Simulation summary

formula  space group  case  experiment  theory  remark  result
GaSc5N6  Amm2, orthorhombic  ε_biax = -1.5% in the (001) plane  -  DFT (PBEsol)  -  electron effective mass 0.46 mₑ
ordered W0.5Mo0.5S2  -  isolated sheet  -  DFT (PBEsol)  -  EA 4.21 eV
AlB3As4  Amm2, orthorhombic  -  -  rVV10  -  electron effective mass 0.30 mₑ
BaCaSn2O6  Amm2, orthorhombic  -  -  DFT (PBEsol)  -  atomic volume 13.6 Å³/atom
AgNaO  P4/nmm  -  -  DFT (PBEsol)  -  lowest optical phonon frequency at Γ (imaginary shown as negative) -168.7 cm-1
ordered K0.5Na0.5Cl  P-3m1, trigonal  (0001) biaxial strain, ε∥ = +1.5%, ε⊥ = 0  -  DFT (PBEsol)  -  electron effective mass 0.43 mₑ
CsHSO4  P21/c  -  volume 16.31 Å³/atom (diffraction)  PBE+D3(BJ)  -  atomic volume 15.9 Å³/atom
TiTaNbN3  Imm2, orthorhombic  (010) biaxial strain, ε∥ = +3.6%, ε⊥ = 0  -  DFT (PBEsol)  -  electronic density of states near the Fermi level (within about 0.2 eV) 0.413 states/eV per atom; strain energy 56.77 meV per atom; average in-plane stress (tensile positive) 22.08 GPa
Cu  Fm-3m  -  -  WC  -  electronic density of states near the Fermi level (within about 0.2 eV) 0.299 states/eV per atom; ⟨vF⟩ 10.89 10⁵ m/s
AuI (gold monoiodide)  P42/ncm, tetragonal  -  volume 32.48 Å³/atom (diffraction)  r²SCAN+D3(BJ)  -  atomic volume 32.4 Å³/atom
NaAg3I4  P-43m  -  -  GFN1-xTB (tight binding)  -  atomic volume 36.9 Å³/atom
Ca2CdGe  Fmmm, orthorhombic  [001] axis strained uniaxially by +1%  -  DFT (PBE)  -  lattice constant a 7.929 Å; unit cell dimension b 10.16 Å; lattice parameter c 10.30 Å; density 4.245 g/cm^3; average nearest-neighbor distance 3.188 Å; min. Ge–1NN distance 3.206 Å
Cd5ZnSSe5  Pm, monoclinic  [010] axis strained uniaxially by +2.4%  -  Stillinger-Weber (force field)  -  atomic volume 26.6 Å³/atom
Pb2Zn2SeTe3  R3m, rhombohedral  -  -  DFT (PBE)  -  hole effective mass (harmonic mean over directions) 0.560 mₑ
ZnGeP2 (ZGP)  I-42d, tetragonal  at the lattice parameters of CdGeP2  unstrained ZnGeP2 (chalcopyrite, I-42d): smallest direct gap 2.34 eV (298 K, at Gamma)  HSE06@PBE  -  calculated minimum direct energy gap 1.331 eV
BaSrZr2O6  P4/mmm, tetragonal  -  -  DFT-LDA  doubtful: it includes the strain energy of another functional's geometry  formation energy from the elements -3.66 eV/atom
In2AlAs2Sb  Imm2, orthorhombic  -  -  DFT (PBEsol)  without LO-TO splitting  maximum zone-center phonon frequency (no LO-TO splitting) 327 cm-1
W3N8  Cmmm, orthorhombic  -  -  rev-vdW-DF2  -  atomic volume 12.1 Å³/atom
InGaPAs  R3m, rhombohedral  [0001] axis strained uniaxially by +0.75%  -  DFT (r2SCAN)  -  atomic volume 24.4 Å³/atom
Th2Zn17  R-3m, rhombohedral  -  -  DFT (PBEsol)  -  formation energy from the elements -0.23 eV/atom
AgMnAsS3  Cc, monoclinic  at the lattice parameters of AgHgAsS3  -  DFT (PBE)  -  max. atomic spin moment ms 4.244 μB
NiCu5  P4/mmm  -  -  RPBE  -  atomic volume 12.2 Å³/atom
K5SCl3  P-62m, hexagonal  -  -  DFT-LDA  -  density 1.603 g/cm^3; average nearest-neighbor distance 2.915 Å; lattice constant a 9.747 Å; lattice parameter c 4.205 Å; average distance from the S site to its 6 nearest neighbors 2.986 Å
GaAl2P3  Imm2, orthorhombic  at the lattice parameters of GaAl2As3  -  PET-MAD-S 1.6 (machine-learned potential)  -  lowest optical phonon frequency at Γ (imaginary shown as negative) 120.6 cm-1